Computed values

Compound	Space group	Case	Method	Remark	Calculated band-gap energy [eV]	measured
In5Sb3As2	C2	-	HSE	-	0.26	InAs0.4Sb0.6 (alloy, F-43m): optical gap = 0.1 eV (298 K, approximate composition of gap minimum; may be raised by Moss-Burstein shift, optical absorption)
c-hafnium(IV) nitride	-	biaxial ε∥ = +3%, (110) plane	QSGW	-	2.03	unstrained Hf3N4 (I-43d): band gap = 1.8 eV (at an unstated temperature, by x-ray absorption and emission)
HfPt2S2Se4	No. 164	constrained to the TiPt2S2Se4 lattice	N12-SX	-	0.25	-
Pt2Al	No. 51	biaxial ε∥ = +3%, (001) plane	HSE	-	0.00	-
ordered Hf0.5Zr0.5PtPd2	No. 123	-	GGA-PBEsol	-	0.00	-
post-perovskite MgGeO3	Cmcm	-1% biaxial strain in the (001) plane	r²SCAN	-	3.80	unstrained MgGeO3 (Pbca): optical gap = 5.68 eV (polycrystal, 295 K, diffuse reflectance)
Be2Hf	P6/mmm	+1.5% uniaxial strain along [11-20]	HSE	-	0.00	-
carbon dioxide (CO2)	No. 166	-	r²SCAN+D3(BJ)	-	7.27	-
thiourea (CH4N2S)	No. 26	pressure: 1 GPa	HSE06+D3	-	4.47	-
Sc4Pt2PdNi	No. 166	-	LDA	-	0.00	-
Pt3AgRu4	P2/m	on the lattice of Pt3AgCu4	GGA-PBEsol	-	0.00	-
C3H5AuClN	No. 11	-	GW (G₀W₀@HSE06)	-	6.00	-
Ca2ScNbO6	No. 123	-	MS2	-	1.50	-
Rb2KAg3Sb2	R-3m	-2% biaxial strain in the (10-10) plane	GW (G₀W₀@r²SCAN)	-	1.87	-
Au8Ag3	No. 12	biaxial ε∥ = -3%, (001) plane	HSE	-	0.00	-
Mg4ZnSSe4	P1	-2% uniaxial strain along [001]	DD-RSH-CAM	-	4.08	-
Sc2InSbO6	No. 146	-	LAK	-	2.46	-
Al2SiO5	No. 58	-	HSE	-	6.86	band gap = 9.2 eV (andalusite, 300 K, normal-incidence specular reflectance)
Ru2FeAl	Fm-3m	-1.6% biaxial strain in the (110) plane	r²SCAN	not the ground state	0.00	-
Ni2RuAl4	R3m	-	r²SCAN	-	0.00	-
Pd2NiSb4	No. 166	-	r²SCAN+rVV10	-	0.00	-
SrCO3	R32	-	GGA-PBEsol	-	4.59	-
K3CeAs2S8	No. 14	constrained to the K3CeP2S8 lattice	HSE	-	2.54	-
AuAgF6	No. 149	-	GGA-PBEsol	-	0.52	-
HfTi2Te6	No. 162	-	optB88-vdW	-	0.00	-
tetragonal TiIr	-	-1.6% [001] uniaxial strain	HSE12s+SOC	-	0.00	unstrained TiIr (phase not stated): band gap = 0 eV (a metal, no gap)
HgZn5Se2Te4	P3m1	-	HSE	-	0.76	-
SrAuAs	No. 187	biaxial ε∥ = +2.4%, (0001) plane	HSE03+SOC	-	0.00	-
NaAuTe2	No. 12	ε_biax = +2% in the (001) plane, all other strains zero	r²SCAN	-	0.00	-
ordered Sc3Al0.5Ga0.5O	No. 69	-1% [010] uniaxial strain	GGA-PBEsol	-	0.00	-
Ag2HgGeSe4	No. 31	constrained to the Ag2HgSnSe4 lattice	HSE	-	0.52	-
shandite-type Ni3In2Se2	-	biaxial ε∥ = +2%, (0001) plane	TASK	-	0.00	-